Computed values

When TiNb₂Cd in P4₂/mmc, tetragonal is calculated with rVV10 (remark: doubtful: it includes the strain energy of another functional's geometry), the formation energy per atom is 0.2 eV per atom.
When Zn4SSeTe2 in I-4 is calculated with r2SCAN, the formation energy per atom is -0.7 eV per atom.
We ran PBEsol on NbCoNi₄ in F4̄3m, cubic and found that its formation energy per atom is -0.2 eV per atom.
We ran r²SCAN+D3(BJ) on GeSeS in P2₁/c, monoclinic (2:2 superlattice) and found that its formation energy per atom is -0.4 eV per atom.
We ran PBEsol on La₂FeRuGe₂ in P2₁/m, monoclinic (2:2 superlattice) and found that its formation energy per atom is -0.6 eV per atom.
We ran RPA@r²SCAN on AlInB4 in Pmma (2 + 2 superlattice) (remark: doubtful: it includes the strain energy of another functional's geometry) and found that its formation energy per atom is 0.3 eV per atom.
When ScNi in Pm3̄m, cubic is calculated with RPA@r²SCAN (remark: doubtful: it includes the strain energy of another functional's geometry), the formation energy per atom is -0.5 eV per atom. In experiments on it, the formation enthalpy is -89.3 kJ/mol, or -0.463 eV per atom (give or take 0.024, by direct synthesis calorimetry).
When CuAuAgIn in Pmm2 (1 + 1 superlattice) is calculated with vdW-DF2 (remark: doubtful: it includes the strain energy of another functional's geometry), the formation energy per atom is 0.2 eV per atom.